Nb₃Ta₃As₃Sb₂P [No. 5] by optPBE-vdW => computed band gap 0.00 eV
TiMoN [P4/nmm], on the lattice of HfMoN by SG4 => computed band gap 0.00 eV
CrSiTe₃ [No. 148] by HISS => computed band gap 1.04 eV; vs measured: band gap = 0.4 eV (layered rhombohedral R-3, single crystal, 300 K, UV-visible absorption)
GaIn₄AsSb₄ [No. 160], at p = 6 GPa by HISS (remark: doubtful) => computed band gap 0.54 eV
Ti₂N₂O [No. 36] by HSE06 => computed band gap 3.27 eV
CdNaP [No. 216], using the NaCdAs cell parameters by HSE06 => computed band gap 0.55 eV
chalcopyrite ZnSnAs2 [I-42d] by mBEEF => computed band gap 0.23 eV; vs measured: band gap = 0.73 eV
Al₂MgO₄ spinel [No. 227] by HSE12s => computed band gap 7.59 eV
ZrMo2C [P63/mmc] by HSE12s+SOC => computed band gap 0.00 eV
La₂CuSiAl₆ [No. 99] by PBEsol => computed band gap 0.00 eV
Y2TeSe [R3m], +1.5% uniaxial strain along [11-20] by r2SCAN => computed band gap 0.00 eV
WOCl₄ [No. 79], +1% (001) biaxial strain by HSEsol => computed band gap 2.86 eV